Calculated properties

When Sr₂MgOsO₆ [Fm3̄m] is calculated with MACE-MPA-0 (machine-learned potential), the incompressibility is 123 GPa.
As measured, WC (P-6m2) has a bulk modulus of 397 GPa (powder, synchrotron XRD in a diamond anvil cell). We ran r2SCAN on alpha-tungsten carbide and found that its incompressibility is 404 GPa.
We ran r2SCAN on InAlNSb [P3m1] and found that its incompressibility is 74 GPa.
We ran SevenNet-0+D3(BJ) (machine-learned potential) on TiSiO₄ (titanium orthosilicate) [R3̄m] and found that its incompressibility is 114 GPa.
When BaMg₂Sb₂ [P3̄m1] is calculated with PBE, the incompressibility is 36 GPa.
In the lab, La2O3 (P-3m1) shows a bulk modulus of 102 GPa (powder, high-pressure X-ray diffraction). When La2O3 [P-4m2] is calculated with r2SCAN, the incompressibility is 96 GPa.
As measured, ZnSiO3 (ilmenite) has a bulk modulus of 216 GPa (K' assumed 4, static compression XRD). When ZnSiO₃ (zinc metasilicate) [R3m] is calculated with SevenNet-l3i5+D3(BJ) (machine-learned potential), the incompressibility is 80 GPa.
We ran PET-OMat-S (machine-learned potential) on Heusler Ni₂MnSb and found that its incompressibility is 130 GPa.
When Ni₆GeSi₂ [P6̄2m] is calculated with MACE-MPA-0 (machine-learned potential), the incompressibility is 193 GPa.
As measured, Mo (Im-3m) has a bulk modulus of 259 GPa (polycrystal, 97.3% dense, ultrasonic interferometry with X-ray diffraction to 12 GPa). When Mo (molybdenum) [Im3̄m] is calculated with r2SCAN, the incompressibility is 274 GPa.
We ran PBEsol on AlAg [P4/mmm] and found that its incompressibility is 98 GPa.
We ran PET-OMat-S (machine-learned potential) on CdBeSSe [R3m] and found that its incompressibility is 57 GPa.
We ran r2SCAN on Sc₄Se₃S [Pm3̄m] and found that its incompressibility is 92 GPa.
When Mg₂BrCl₃ [C2/m] is calculated with MACE-MPA-0+D3(BJ) (machine-learned potential), the incompressibility is 20 GPa.
When TiSi3C4 [P3m1] is calculated with MACE-MPA-0 (machine-learned potential), the incompressibility is 191 GPa.
In the lab, PbS (Fm-3m) shows a bulk modulus of 52 GPa. When galena (lead sulfide) [Fm3̄m] is calculated with PBEsol, the incompressibility is 60 GPa.
We ran MACE-MPA-0 (machine-learned potential) on Fe₂Co₂PdNi [P4/mmm] and found that its incompressibility is 168 GPa.
Measurements on Mn (α, I-43m) find a bulk modulus of 120 GPa. We ran PBEsol on Mn [Im-3m] and found that its incompressibility is 308 GPa.
As measured, SnTe (Fm-3m) has a bulk modulus of 43.5 GPa (cubic, 300 K). We ran PBE on rock-salt SnTe [Fm-3m] and found that its incompressibility is 43 GPa.
We ran PBEsol on Fe₄Co₃Ni [Im3̄m] and found that its incompressibility is 221 GPa.
When CdZn [P6̄m2] is calculated with LDA, the incompressibility is 61 GPa.
When Zn3SSeTe [P3m1] is calculated with PBE, the incompressibility is 54 GPa.
We ran PBEsol on AlGaP2 [P4/mmm] and found that its incompressibility is 103 GPa.
We ran MACE-MPA-0 (machine-learned potential) on KLaZr₂O₆ [P4/mmm] and found that its incompressibility is 164 GPa.